Calculated properties

At the MACE-MPA-0 (machine-learned potential) level, Ta3Mo [P4/nmm] shows an energy of formation of -0.1 eV per atom. At the r²SCAN level, a neutral antimony-site vacancy (next to 5 Ag, 2 In and 2 Sn) in Ag10In3SnSb2 [Pm] (32-atom host supercell, chemical potentials taken from the elemental phases) shows a defect formation energy of 0.7 eV. According to r²SCAN+D3(BJ)-ATM, tantalum replacing cadmium in wurtzite cadmium(II) telluride (sublattice concentration 1/18) (remark: doubtful: the moment doesn't fit the electron count, so bands are partly filled on this k-mesh) has a net spin moment of the cell of 2.75 μB and a largest spin moment on one atom of 1.605 μB. According to r²SCAN, Ru8PbB9 [R3m] (dopants on nearby sites) (remark: doubtful: the cell, or its vacuum, may be too small for this result) has an interaction energy of the pair (negative for attraction) of -3.788 eV. At the HSE12s level, the (100) surface of V3P [I-4] (11.6-Å-thick slab) shows a density of states within about 0.2 eV of the Fermi level of 0.414 states/eV per atom. According to r²SCAN, Al3InGa4P6Sb2 [Pm] has a mean distance from In to its 4 nearest neighbours of 2.535 Å and a mean distance from Al to its 4 nearest neighbours of 2.406 Å. According to r²SCAN+rVV10, La2Fe2Al2C [C2/m] has a volume of 19 Å³ per atom. According to r²SCAN, Sr2Cu3Al6 [P-62m] (remark: doubtful) has a density of states within about 0.4 eV of the Fermi level of 0.384 states/eV per atom. According to r²SCAN+SOC, a neutral H interstitial in Sc8C3Se4O [R-3m] (32-atom cell, from the pure elements) (remark: doubtful: it includes the strain energy of another functional's geometry) has a defect formation energy of 0.4 eV. According to r²SCAN+D3(BJ)-ATM, platinum replacing iridium (site 2 of 2) in Mg3IrO6 [R-3] (sublattice concentration 1/4) (remark: not the ground state) has a substitution energy of 1.8 eV. In the lab, CoPt (tetragonal, P4/mmm) shows a saturation moment per atom of 1.18 μB (low temperature). According to HSE, CoPt [P-1] has a net moment of 1.2 μB per atom. Experiment gives MnCoGe (P63/mmc) an ordered moment of 2.4 μB (hexagonal Ni2In-type, for Mn, NMR). At the HSE level, hexagonal MnCoGe shows a density of states within about 0.4 eV of the Fermi level of 0.319 states/eV per atom, a spin polarisation near the Fermi level of -22.16 % and a largest spin moment on one atom of 3.968 μB. At the GGA-PBEsol level, the (100) surface of CaCu9Cd2 [P4/mbm] (8.3-Å-thick slab) shows a density of states within about 0.2 eV of the Fermi level of 0.353 states/eV per atom. According to r²SCAN+rVV10, the neutral chromium self-interstitial in FrCrN2 [Fd-3m] (32-atom supercell) has a density of states within about 0.4 eV of the Fermi level of 0.294 states/eV per atom, a spin polarisation near the Fermi level of 30.64 %, a net spin moment of the cell of 11.78 μB and a largest spin moment on one atom of 2.836 μB. According to PET-OMat-S (machine-learned potential), MgNbPt2 [P4/mmm] has a volume of 16 Å³ per atom. At the HSE level, a neutral Se vacancy (next to 3 Bi) in a sheet of BiAsSe3 (45-atom cell) shows an ionization potential of 5.5 eV. At the r²SCAN+D3(BJ) level, ordered Cd0.5Zn0.5S [Pmc2_1] shows a calculated band gap of 2.1 eV. At the r²SCAN+SOC level, the (001) surface of V11Ru [Immm] (18.7 Å film) shows a work function of 4.9 eV. According to EV93, VFe4Au [F-43m] (remark: doubtful) has a density of states within about 0.4 eV of the Fermi level of 0.680 states/eV per atom, a spin polarisation near the Fermi level of -13.64 % and a largest spin moment on one atom of 2.029 μB. According to GGA-PBEsol, a neutral Nb vacancy in Ti3Ta4NbC4 [P3m1] (48-atom cell, from the pure elements) has a defect formation energy of 4.9 eV. At the r²SCAN level, Mn2AuN [R-3m] shows a density of states within about 0.4 eV of the Fermi level of 0.523 states/eV per atom, a spin polarisation near the Fermi level of 15.65 % and a largest spin moment on one atom of 3.591 μB. According to TM, the (110) surface of AgBSe2 [I-42d] (6.0 Å film) has an ionization potential of 5.5 eV. According to HSE12s, the (010) surface of Cu5Zn6 [Immm] (9.4-Å-thick slab) has a work function of 4.1 eV. At the r²SCAN level, a sheet of MnC2O6 [R-3] (number of layers: 4) shows a net moment of 0.3 μB per atom. According to HSE, As substituting for Bi in rhombohedral Bi [R-3m] (1 in 32) (remark: doubtful) has a density of states within about 0.4 eV of the Fermi level of 0.110 states/eV per atom. At the HSE level, the (110) surface of ZrMnRh2 [Fm-3m] (8.9 Å film) shows a calculated band gap of 0.0 eV. At the revTPSS level, the (11-20) surface of Pb4SnSSe4 [R3m] (6.4-Å-thick slab) shows an electron affinity of 3.8 eV. At the rev-vdW-DF2 level, the (110) surface of Sr8RhAu2 [C2/m] (7.6-Å-thick slab) shows a calculated band gap of 0.0 eV. According to r²SCAN, the (010) surface of La2PdNiCu [P2_1/m] (14.5-Å-thick slab) has a surface energy of 1.1 J/m². At the GW (G0W0 from r²SCAN) level, nitrogen replacing oxygen (site 2 of 6) in TaNbO5 [C2] (5% N-doped) shows a calculated widest gap near the Fermi level of 1.803 eV and a calculated gap between filled and empty levels of 1.408 eV. According to TM, Na2SrO2 [P-3m1] (remark: doubtful: it includes the strain energy of another functional's geometry) has an energy of formation of -1.9 eV per atom. At the DFT-LDA level, the (001) surface of YAu2 [I4/mmm] (8.9-Å-thick slab) (remark: doubtful: it includes the strain energy of another functional's geometry) shows a surface energy of 1.6 J/m².